Simulation summary

DD-RSH-CAM run on Na2AgTlF6 in #146, at 2.5 GPa finished: calculated minimum direct band gap = 5.814 eV
GGA-PBEsol run on KMnSb in #129 finished: calculated minimum direct band gap = 0.665 eV
HSE run on Al2SSe2 in #9, -1% uniaxial deformation along [001] finished: calculated minimum direct band gap = 3.736 eV, direction-averaged hole mass m_h (harmonic mean) = 1.331 m0, total energy per atom referenced to zero strain = 0.590 meV/atom, uniaxial stress σ (positive in tension) = -0.734 GPa
r²SCAN50 run on Li2V2SeTe3 in P3m1, at 4 GPa finished: calculated minimum direct band gap = 2.929 eV
HSE run on Ge2Bi2S5 in #8 finished: calculated minimum direct band gap = 1.078 eV
PBE0 run on PbCd2SeTe2 in #156 finished: calculated minimum direct band gap = 2.192 eV
rev-vdW-DF2 run on ordered Cd0.5Mg0.5Se in #59 finished: calculated minimum direct band gap = 0.742 eV
GW (G₀W₀@HSE06) run on GeS2 (germanium disulphide) in #227 finished: calculated minimum direct band gap = 1.792 eV
M06-2X run on C5H5F3Zr in P21/m, at 1.5 GPa finished: calculated minimum direct band gap = 8.202 eV
HSE run on Ge3S5Se in #146 finished: calculated minimum direct band gap = 1.515 eV
HSE run on Ga3AsSeS2 in #8 finished: calculated minimum direct band gap = 0.812 eV
DD-PBE0 run on SrC2 (strontium acetylide) in #12 finished: calculated minimum direct band gap = 4.980 eV
HSE06+D3 run on CSe in #198 (remark: doubtful: two programs disagree under rev-vdW-DF2) finished: calculated minimum direct band gap = 4.046 eV
HSE run on TlVF8 in Amm2 finished: calculated minimum direct band gap = 4.191 eV, median optical transition energy = 8.581 eV
HSE06+D3(BJ) run on Ge2H2Cl4 in #14 finished: calculated minimum direct band gap = 5.422 eV
DSH+SOC run on C8H20Cu2I2N4S4 in #2, +0.75% (010) biaxial strain finished: calculated minimum direct band gap = 4.926 eV
HSE run on BaCdTiSe4 in #11, in the unit cell of BaSrTiSe4 (remark: doubtful: a control may not isolate what it is meant to, or may not be quite as described) finished: calculated minimum direct band gap = 2.226 eV
HSE run on HgZn4SeTe4 in Cm finished: calculated minimum direct band gap = 1.356 eV
HSE run on cubic strontium titanium trioxide in #221, -2.4% (111) biaxial strain finished: calculated minimum direct band gap = 3.620 eV [measured: unstrained SrTiO3 (cubic perovskite, Pm-3m): smallest direct gap 3.75 eV (Γ-Γ)]
rVV10 run on C48H20Cl4 in #2, at 2 GPa finished: calculated minimum direct band gap = 2.001 eV
DFT-LDA run on Kr (krypton) in #225, at 8 GPa finished: calculated minimum direct band gap = 7.481 eV [measured: Kr (solid, Fm-3m) at ambient pressure: band gap 11.7 eV (20 K, optical absorption)]
r²SCANh run on CaMg2AsSb in P3m1 finished: calculated minimum direct band gap = 2.024 eV
rSCAN run on CdTiCl6 in #148 finished: calculated minimum direct band gap = 2.203 eV
GW (G₀W₀@PBE) run on LiSbS2 in #62 finished: calculated minimum direct band gap = 2.512 eV, median optical transition energy = 5.199 eV
rev-vdW-DF2 run on Bi2OS2 in #129, at 8 GPa finished: calculated minimum direct band gap = 0.819 eV [measured: Bi2OS2 (tetragonal layered, CeOBiS2 type, P4/nmm) at ambient pressure: band gap 0.99 eV (powder, diffuse reflectance)]
AM05 run on ScKSnS4 in #74 finished: calculated minimum direct band gap = 0.212 eV
QSGW run on HfSnO4 in Pm (remark: doubtful: the cells may differ in a second way, such as a distortion that only some of them made, so their differences needn't come from the stated change) finished: calculated minimum direct band gap = 4.805 eV
HSE run on SrBPO5 (strontium borophosphate) in #154, in the unit cell of BaBPO5 finished: calculated minimum direct band gap = 6.924 eV, median optical transition energy = 14.77 eV
HSE12s run on SrLa2Te2F4 in #139, +2% axial strain along [001] at fixed cross-section finished: calculated minimum direct band gap = 1.368 eV
HSE06+D3 run on C18H16O4S2 in #14 finished: calculated minimum direct band gap = 3.546 eV
HSEsol run on Mg4SnTe4Se in #8 finished: calculated minimum direct band gap = 2.098 eV
HSE06+D3(BJ) run on O (oxygen) in #58 finished: calculated minimum direct band gap = 6.121 eV